{"compound": "MgHg4STe4", "space_group": "I-4m2", "method": "GGA-PBEsol", "mean atomic volume [Å³/atom]": 32.4}
{"compound": "A7 elemental phosphorus", "space_group": "R-3m", "method": "PBEsol+D3(BJ)", "electronic DOS in a window of about ±0.2 eV centered on the Fermi energy [states/eV per atom]": 0.244, "⟨vF⟩ [10⁵ m/s]": 9.685}
{"compound": "tetragonal MgHgPb2P4 (magnesium mercury lead phosphide)", "space_group": "I-4", "method": "PBEsol+D3", "bulk modulus B [GPa]": 63}
{"compound": "B19 VPt", "space_group": "Pmma", "system": "+3.6% uniaxial strain along [100]", "method": "r²SCAN", "lattice constant a [Å]": 4.540, "cell parameter along the b axis [Å]": 2.670, "lattice parameter c [Å]": 4.721, "mass per unit volume [g/cm³]": 14.28, "average distance from each atom to its closest neighbor [Å]": 2.670, "minimum first-shell coordination distance d_min of Pt [Å]": 2.670, "expt.": "VPt (Pmma): a = 4.42 Å (on the paper's own axes)"}
{"compound": "TiHf2S6", "space_group": "P-31m", "method": "LDA", "remark": "doubtful: it includes the strain energy of another functional's geometry", "formation energy [eV per atom]": -1.60}
{"compound": "tetragonal MnFe3In4 intermetallic", "space_group": "P4/mmm", "method": "LDA", "remark": "doubtful: it relaxed to a cell whose proportions differ from the given one's by over 8%", "orbital magnetic moment of the most magnetic element [μB]": 0.039, "Poisson's ratio (Voigt–Reuss–Hill average)": 0.328, "isotropic aggregate VP [km s⁻¹]": 3.989, "polycrystalline shear wave velocity [km s⁻¹]": 2.017, "elastic Debye temperature θD [K]": 275.2}
{"compound": "tetragonal Co4Mo3 intermetallic", "space_group": "I4/mmm", "method": "EAM (force field)", "remark": "doubtful: it relaxed to a cell whose proportions differ from the given one's by over 8%", "Voigt–Reuss–Hill shear modulus [GPa]": 66.76, "modulus of elasticity (Hill average) [GPa]": 176.7, "second-order elastic constant C11 [GPa]": 229.8, "second-order elastic constant C12 [GPa]": 145.0, "second-order elastic constant C13 [GPa]": 140.3, "second-order elastic constant C33 [GPa]": 195.8}
{"compound": "rock-salt yttrium mononitride", "system": "under biaxial strain of -1% in the (111) plane", "method": "RS-DDH", "theoretical E_gap [eV]": 0.81, "expt.": "unstrained YN (Fm-3m): band gap 1.5 eV"}
{"compound": "NbVO5", "space_group": "Cc", "system": "+2% uniaxial strain along [010]", "method": "r²SCAN", "first-shell O bond distance (max.) [Å]": 2.167, "average transverse strain [%]": -0.520}
{"compound": "rhombohedral MgSn2As2 (magnesium tin arsenide)", "space_group": "R-3m", "method": "OFR2", "mean atomic volume [Å³/atom]": 23.4}
{"compound": "trigonal KYCoCl6 (potassium yttrium cobalt chloride)", "space_group": "P312", "method": "PET-OMat-S (machine-learned potential)", "bulk modulus B [GPa]": 16}
{"compound": "tetragonal NaHg2GaS4 (sodium mercury gallium sulfide)", "space_group": "I-42m", "system": "keeping the AgHg2GaS4 lattice", "method": "HSE", "theoretical minimum direct band gap [eV]": 1.918}
{"compound": "Zr2N2O", "space_group": "C2/m", "system": "+3% biaxial strain in the (100) plane, other dimensions held", "method": "r²SCAN", "theoretical E_gap [eV]": 2.08}
{"compound": "orthorhombic Ge2SSe", "space_group": "Pmn21", "system": "under biaxial strain of +1.6% in the (010) plane", "method": "r²SCAN+rVV10", "lattice constant a [Å]": 3.765, "cell parameter along the b axis [Å]": 10.66, "lattice parameter c [Å]": 4.556, "mass per unit volume [g/cm³]": 4.656, "average distance from each atom to its closest neighbor [Å]": 2.486, "minimum first-shell coordination distance d_min of S [Å]": 2.419}
{"compound": "LaScNb2Si2", "space_group": "Ima2", "method": "SevenNet-0 (machine-learned potential)", "remark": "doubtful: it relaxed to a cell whose proportions differ from the given one's by over 8%", "formation energy [eV per atom]": -0.57}
{"compound": "tetragonal Au5CoNi2 intermetallic", "space_group": "I4/mmm", "system": "keeping the Ir5CoNi2 lattice", "method": "GGA-PBEsol", "average distance from each atom to its closest neighbor [Å]": 2.627, "mean Au-site bond distance (CN = 12) [Å]": 2.632}
{"compound": "tetragonal Cd4AgAl3 intermetallic", "space_group": "P4/mmm", "method": "AM05", "theoretical E_gap [eV]": 0.00}
{"compound": "rhombohedral In2Ga3N5 (indium gallium nitride)", "space_group": "R3m", "method": "r²SCAN", "me* [m0]": 0.09}
{"compound": "trigonal LaScAl2O6 (lanthanum scandium aluminum oxide)", "space_group": "P-3m1", "system": "uniaxially strained by +1.5% along [11-20]", "method": "HSE", "threshold energy for strong absorption (10 per micrometer) [eV]": 5.611, "reflectance (589 nm) [%]": 9.984, "real refractive index (589 nm)": 1.924, "optical constant k at λ = 589 nm": 0.000, "real refractive index (193 nm)": 2.521, "optical constant k at λ = 193 nm": 0.446}
{"compound": "cubic CrIr7 intermetallic", "space_group": "Fm-3m", "method": "GGA-PBEsol", "bulk modulus B [GPa]": 360}
{"compound": "trigonal Nb4W2Mo3 intermetallic", "space_group": "P-3m1", "system": "under biaxial strain of +0.5% in the (0001) plane", "method": "PET-OMat-S (machine-learned potential)", "mean atomic volume [Å³/atom]": 17.0}
{"compound": "IrAgZnGa", "space_group": "F-43m", "method": "r²SCAN", "second-order elastic constant C44 [GPa]": 76.04, "Poisson's ratio (Voigt–Reuss–Hill average)": 0.405}
{"compound": "C28H22O2S4", "space_group": "P21/c", "method": "r²SCAN+D3(BJ)", "me* [m0]": 2.88}
{"compound": "tetragonal Mn2Cu9Sb (manganese copper antimonide)", "space_group": "P4/mmm", "system": "at a pressure of 4.5 GPa", "method": "PBEsol+SOC", "electronic DOS in a window of about ±0.4 eV centered on the Fermi energy [states/eV per atom]": 0.543, "maximum spin magnetic moment on a single atom [μB]": 3.589, "highest atom-resolved orbital moment mL in absolute value [μB]": 0.012}